Calculated properties

Formula & Symmetry & Method & Calculated bandgap energy [eV] & experiment \\
\hline
Cd₈Al₈Sb₇PTe₈ & P1, No. 1 & HSEsol & 1.76 & - \\
RbLaF₄ & Pnma, No. 62 & r2SCAN & 7.12 & - \\
PdAl31O48 & R3 & HSE06 & 2.28 & - \\
Ge₂₃SiO₄₈ & C2, No. 5 & r2SCANh & 5.31 & - \\
ordered Ga₀.₅Al₀.₅N & P3m1, No. 156 & HSE06 & 4.21 & - \\
Ba₂ZnSi₂O₇ & C2/c, No. 15 & r2SCAN+rVV10 & 4.76 & - \\
Sr7CaTa32O88 & P312 & HSE06 & 5.10 & - \\
Tl₄PbTe₃ & I4/mcm, No. 140 & evGW0 & 0.59 & band gap 0.19 eV (tetragonal, single crystal, ellipsometry / UV-vis diffuse reflectance) \\
Ba2Mg(BO3)2 & R-3m & HSE06 & 6.61 & - \\
calcite-type VBO3 & R-3c & HSE06 & 2.81 & - \\
RhHf₇Ti₁₆O₄₈ & P1, No. 1 & HSE06 & 2.05 & - \\
Y₂Zn₃ & Immm, No. 71 & r2SCAN & 0.00 & - \\